Formula; Space group; Case; measured; Method; Remark; Theoretical band gap [eV]
cesium lithium bismuth bromide (CsLi₂BiBr₆); R-3, no. 148; ε_biax = +1% in the (10-10) plane, all other strains zero; -; HSE; -; 4.23
scandium sulfide (Sc₃S₂); R-3m, no. 166; -; -; HSE12; -; 0.00
silver carbonate (Ag₂CO₃); P2₁/m, no. 11; (010) plane strained biaxially by +0.75%; Ag2CO3 (P21/m): optical gap 2.36 eV (from a Tauc plot for an indirect gap, at an unstated temperature, by diffuse reflectance, on a powder); vdW-DF3-opt1; -; 0.49
ordered In₀.₅Al₀.₅P₀.₅As₀.₅; Pmm2, no. 25; +1.5% uniaxial deformation along [001]; -; HSE; -; 1.59
calcium magnesium arsenide (CaMg₅As₄); P-3m1, no. 164; (10-10) plane strained biaxially by -1.5%; -; HSE; -; 1.53
intermetallic W₂TiAl; P4₂/mmc, no. 131; -; -; GGA-PBEsol; -; 0.00
CsRbSeF₆; P3m1, no. 156; -; -; r2SCAN+rVV10; -; 4.58
Sc2InAlN4; Pm; -; -; evGW@r2SCAN; -; 3.09
wurtzite ZnS; P63mc; -; band gap 3.91 eV (2H, 2 K, gap at Gamma); M06-2X; -; 6.17
VTiCN; R3m; at 7.5 GPa; -; HSE; -; 0.00
copper silver silicide (Cu₅AgSi); P4/mmm, no. 123; fixed Pd₅AgSi cell; -; r2SCAN+SOC; -; 0.00
shandite-type Ni₃In₂Se₂; -; (11-20) plane strained biaxially by -2.25%; -; HSE; -; 0.00
L12 FePt₃; Pm-3m, no. 221; +1.5% uniaxial deformation along [110]; -; AM05; not the ground state; 0.00
ordered WSe₀.₂₅Te₁.₇₅; Cm, no. 8; -1.6% uniaxial deformation along [001]; -; DD-RSH-CAM; -; 1.14
Cs₆OPo₂; P-3m1, no. 164; -; -; DFT-LDA; -; 1.21
MgScS2; R-3m; -; -; r²SCAN; -; 0.00
intermetallic Sc₂ZnAg; Fm-3m, no. 225; -; -; LAK; -; 0.00
Cd2MgSeTe2; C2; -; -; DD-PBE0; -; 0.95
gallium(II) sulfide (GaS); R-3m, no. 166; [1-100]–[0001] shear strain: +1.12%; GaS (3-layer polytype, R-3m): band gap 2.55 eV (film, room-temperature photoluminescence); r2SCAN+D3(BJ); -; 1.97
HfAuGa; F-43m; +3% biaxial strain in the (001) plane, other dimensions held; -; HSE; -; 0.67
NaO₂Cl; C2/c, no. 15; -; -; HSE; -; 4.29
ordered In₀.₂₅Ga₀.₅Al₀.₂₅P; P-42m, no. 111; (001) plane strained biaxially by -0.5%; -; TASK; -; 2.31
SrAuO2; C2/m; -; -; LMBJ; -; 2.17
EuLaPt2Zn2; P-3m1; -; -; HSE; -; 0.00
beryllium zinc selenide (BeZnSe₂); I-42d, no. 122; -; -; mBJ; -; 3.73
InB₅P₆; R3, no. 146; -; -; v2-sregTM; -; 1.10
lanthanum indate (LaInO₃); P6₃/mmc, no. 194; 8 GPa; -; GGA-PBEsol; -; 2.39
ordered LiCd₀.₅Zn₀.₅P; R3m, no. 160; -; -; rVV10; -; 0.73
zinc nitride (ZnN₆); P2₁/c, no. 14; +0.75% uniaxial deformation along [010]; -; DD-r2SCANH; -; 6.61
scandium oxysulfide (Sc₂O₂S); P-3m1, no. 164; -; -; WC; -; 1.93
Cu2STe; I-42d; -; -; SCAN; -; 0.00
AgRhPdZn; F-43m; -; -; HSE; -; 0.00